Computed values

| Formula | Space group | System | Theory | Result | observed |
|---|---|---|---|---|---|
| Zr2Nb5 | I4/mmm | - | DFT (r2SCAN) | volume 19 Å³/atom | - |
| BaSF | C2/m | - | WC | volume 22 Å³/atom | volume = 22.68 Å³/atom (293 K, diffraction) |
| V3Zn | Pm-3m | fixed V3Ag cell | LAK | density of states within about 0.2 eV of the Fermi level 0.752 states/eV per atom; mean Fermi velocity 3.339 10⁵ m/s; spin polarisation near the Fermi level -13.54 %; largest spin moment on one atom 0.605 μB | - |
| LaCuAg3Si2 | Amm2 | under biaxial strain of -3% in the (001) plane | DFT (r2SCAN) | density of states within about 0.2 eV of the Fermi level 0.312 states/eV per atom; mean in-plane stress, positive in tension -4.017 GPa | - |